According to r²SCAN+rVV10, 2H-NbS2 (P63/mmc) has a mean vibrational frequency of 252 cm^-1, a Debye temperature from the first moment of the phonon density of states of 483 K, a largest phonon DOS gap of 0 cm^-1, a ZPVE of 46.8 meV atom⁻¹ and a gravimetric heat capacity at constant volume (298 K) of 0.417 J g⁻¹ K⁻¹. Measurements on it find a Debye temperature of 259 K (2H, calorimetric, heat capacity).
At the r²SCAN+U level, triclinic Mn(PO4)F (P-1) shows a Mn phonon band center of 348 cm^-1, a P phonon band center of 620 cm^-1, an O phonon band center of 523 cm^-1 and a F phonon band center of 344 cm^-1.
According to r²SCAN+rVV10, rhombohedral Cs6OCl4 (R-3c) has a Cs phonon band center of 60 cm^-1, an O phonon band center of 223 cm^-1 and a Cl phonon band center of 107 cm^-1.
According to r2SCAN meta-GGA, monoclinic ZnAsF5 (C2/c) has a Zn phonon band center of 175 cm^-1, an As phonon band center of 215 cm^-1 and a F phonon band center of 284 cm^-1.
At the r²SCAN+rVV10 level, orthorhombic GeAsSe (Pnna) shows a Ge phonon band center of 196 cm^-1, an As phonon band center of 166 cm^-1 and a Se phonon band center of 140 cm^-1.
At the r2SCAN meta-GGA level, Ba3SiO5 (I4/mcm) shows a Ba phonon band center of 100 cm^-1, a Si phonon band center of 580 cm^-1 and an O phonon band center of 377 cm^-1.
According to r2SCAN meta-GGA, cubic Cu3FeS4 (P-43m) has a Cu phonon band center of 141 cm^-1, a Fe phonon band center of 230 cm^-1 and a S phonon band center of 254 cm^-1.
At the r²SCAN+U level, orthorhombic Sr4FeRuO8 (Cmmm) shows a Sr phonon band center of 136 cm^-1, a Fe phonon band center of 256 cm^-1, a Ru phonon band center of 274 cm^-1 and an O phonon band center of 373 cm^-1.
At the r²SCAN+rVV10 level, tetragonal Ba4Ga4SnSe12 (P-42_1c) shows a Ba phonon band center of 78 cm^-1, a Ga phonon band center of 180 cm^-1, a Sn phonon band center of 146 cm^-1 and a Se phonon band center of 135 cm^-1.
At the r2SCAN meta-GGA level, Rb2Ti(IO3)6 (R-3) shows a Rb phonon band center of 81 cm^-1, a Ti phonon band center of 302 cm^-1, an I phonon band center of 191 cm^-1 and an O phonon band center of 402 cm^-1.
According to r²SCAN+U, monoclinic Ti4V2O9 (Cc) has a Ti phonon band center of 288 cm^-1, a V phonon band center of 260 cm^-1 and an O phonon band center of 431 cm^-1.
According to r2SCAN meta-GGA, α-copper pyroarsenate has a Cu phonon band center of 198 cm^-1, an As phonon band center of 325 cm^-1 and an O phonon band center of 458 cm^-1.
At the r2SCAN meta-GGA level, InSbO4 (Cmmm) shows an In phonon band center of 181 cm^-1, a Sb phonon band center of 234 cm^-1 and an O phonon band center of 461 cm^-1.
At the r²SCAN+rVV10 level, triclinic CuSe6F2 (P-1) shows a Cu phonon band center of 172 cm^-1, a Se phonon band center of 142 cm^-1 and a F phonon band center of 225 cm^-1.
At the r²SCAN+rVV10 level, rhombohedral ordered GeTe0.875Se0.125 (R3m) shows a Ge phonon band center of 115 cm^-1, a Te phonon band center of 97 cm^-1 and a Se phonon band center of 116 cm^-1.
At the r2SCAN meta-GGA level, monoclinic Ag2Mn2AlS6 (C2/m) shows a mean vibrational frequency of 196 cm^-1, a Debye temperature from the first moment of the phonon density of states of 375 K, a largest phonon DOS gap of 0 cm^-1, a ZPVE of 36.4 meV atom⁻¹ and a gravimetric heat capacity at constant volume (298 K) of 0.461 J g⁻¹ K⁻¹.
According to r²SCAN+U+rVV10, tetragonal Rb3Mn2Cl7 (I4/mmm) has a Rb phonon band center of 66 cm^-1, a Mn phonon band center of 156 cm^-1 and a Cl phonon band center of 141 cm^-1.
According to r2SCAN meta-GGA, NaCa2IO6 (P21/c) has a Na phonon band center of 230 cm^-1, a Ca phonon band center of 210 cm^-1, an I phonon band center of 281 cm^-1 and an O phonon band center of 440 cm^-1.
At the r2SCAN meta-GGA level, LaCuHf2N4 (Cmcm) shows a La phonon band center of 138 cm^-1, a Cu phonon band center of 195 cm^-1, a Hf phonon band center of 138 cm^-1 and a N phonon band center of 469 cm^-1.
According to r2SCAN meta-GGA, rhombohedral Ag6SbAsS6 (R3) has an Ag phonon band center of 65 cm^-1, a Sb phonon band center of 116 cm^-1, an As phonon band center of 162 cm^-1 and a S phonon band center of 236 cm^-1.
At the r2SCAN meta-GGA level, La2O2(SeO4) (C2/c) shows a La phonon band center of 136 cm^-1, a Se phonon band center of 340 cm^-1 and an O phonon band center of 412 cm^-1.
According to r²SCAN+rVV10, hexagonal BaCuAs (P6_3/mmc) has a Ba phonon band center of 89 cm^-1, a Cu phonon band center of 126 cm^-1 and an As phonon band center of 144 cm^-1.
At the r2SCAN meta-GGA level, BaBe2N2 (I4/mcm) shows a Ba phonon band center of 101 cm^-1, a Be phonon band center of 669 cm^-1 and a N phonon band center of 491 cm^-1.
According to r2SCAN meta-GGA, orthorhombic cobalt monoboride (CoB) (Pnma) has a Co phonon band center of 256 cm^-1 and a B phonon band center of 580 cm^-1.